Simulation summary

Q: What does DFT (LDA) give for NaK2F3 (I4/mmm)?
A: The cell volume per atom is 15.5 Å^3/atom.

Task: estimate the DFT-PBEsol result for SrMgSb (I4/mmm) (at 4 GPa).
Answer: cell volume per atom 26.6 Å^3/atom

Task: estimate the DFT-HSE06 result for Hf2AlSi2 (Immm) (biaxially strained by -1.6% in the (010) plane).
Answer: cell volume per atom 16.4 Å^3/atom

Q: What does DFT-PBEsol give for V2Al (Cmcm)?
A: The cell volume per atom is 13.6 Å^3/atom.

Task: estimate the rVV10 result for Pb3Zn3Te5Se (Cm).
Answer: cell volume per atom 34.4 Å^3/atom

Q: What does r²SCAN+SOC give for Ti2Si (I4/mcm)?
A: The cell volume per atom is 15.4 Å^3/atom.

Task: estimate the DFT-PBEsol result for AgCuIn2Te4 (I-4).
Answer: cell volume per atom 31.2 Å^3/atom

Task: estimate the r²SCAN+SOC result for BaSr2ZrAl2O9 (P-3m1) (biaxially strained by +0.5% in the (0001) plane).
Answer: cell volume per atom 12.4 Å^3/atom

Task: estimate the OFR2 result for ordered CdTe0.5Se0.5 (P-4m2).
Answer: cell volume per atom 31.1 Å^3/atom

Q: What does LAK give for GaO (Imm2) (+0.5% uniaxial strain along [010])?
A: The cell volume per atom is 15.9 Å^3/atom.

Task: estimate the DFT-r2SCAN result for AgHg2BSe3S (Pmn2_1).
Answer: cell volume per atom 23.3 Å^3/atom

Task: estimate the DFT-r2SCAN result for Ta5Co (Cmmm).
Answer: cell volume per atom 16.8 Å^3/atom

Task: estimate the DFT-r2SCAN result for ordered CsCl0.2I0.8 (Immm).
Answer: cell volume per atom 55.7 Å^3/atom

Q: What does PET-OMAD-S+D3(BJ) (machine-learned potential) give for Hf2TiSe3S3 (P1) (at 1.5 GPa)?
A: The cell volume per atom is 19.7 Å^3/atom.

Q: What does DFT-r2SCAN give for TaRu5Si4 (P4/mmm)?
A: The cell volume per atom is 13.0 Å^3/atom.

Q: What does PBEsol+U give for CsK4CuO2S (P4/mmm)?
A: The cell volume per atom is 27.6 Å^3/atom.

Q: What does DFT-PBEsol give for ZrGa2Al3 (P-4m2)?
A: The cell volume per atom is 17.7 Å^3/atom.

Task: estimate the PBEsol+D3(BJ) result for Rb2MgCdAs2 (P-4m2).
Answer: cell volume per atom 26.7 Å^3/atom

Q: What does DFT-PBEsol give for CsRbAgSb (Ama2) (biaxially strained by +1.5% in the (001) plane)?
A: The cell volume per atom is 39.4 Å^3/atom.

Task: estimate the PET-MAD-S 1.6+D3(BJ) (machine-learned potential) result for FrAlO2 (Fd-3m).
Answer: cell volume per atom 17.3 Å^3/atom

Q: What does DFT-PBEsol give for CaMgTl2Cl6 (R-3)?
A: The cell volume per atom is 26.3 Å^3/atom.

Task: estimate the DFT-PBEsol result for Cs2LiTlCl6 (Fm-3m) (biaxially strained by +1.5% in the (001) plane).
Answer: cell volume per atom 28.0 Å^3/atom

Task: estimate the DFT-r2SCAN result for Mg2PbSiAs4 (I-4).
Answer: cell volume per atom 26.2 Å^3/atom

Q: What does DFT-HSE06 give for CaDyIr2Al (C2)?
A: The cell volume per atom is 20.1 Å^3/atom.

Task: estimate the DFT-r2SCAN result for LaPt4Al3 (R-3m) (biaxially strained by +2.25% in the (11-20) plane).
Answer: cell volume per atom 18.2 Å^3/atom

Task: estimate the DFT-r2SCAN result for Al2CO (P-4m2) (biaxially strained by +4.5% in the (001) plane).
Answer: cell volume per atom 11.3 Å^3/atom

Task: estimate the mBEEF result for CoAuSn4 (P4/mmm).
Answer: cell volume per atom 21.6 Å^3/atom

Task: estimate the DFT-HSE06 result for Ca2Pd3Si (R-3m) (biaxially strained by +1% in the (11-20) plane).
Answer: cell volume per atom 18.6 Å^3/atom

Task: estimate the HISS result for TiAgF6 (P-1).
Answer: cell volume per atom 16.0 Å^3/atom
When it is measured, the volume is 14.10 Å³/atom (diffraction).

Task: estimate the r²SCAN+rVV10+SOC result for Ag2SrGeCl6 (R3).
Answer: cell volume per atom 25.9 Å^3/atom

Q: What does DFT-r2SCAN give for Ta3Ru (Pm-3n)?
A: The cell volume per atom is 16.9 Å^3/atom.

Task: estimate the PET-MAD-S 1.6 (machine-learned potential) result for Al3AsSb2 (P-3m1).
Answer: cell volume per atom 21.7 Å^3/atom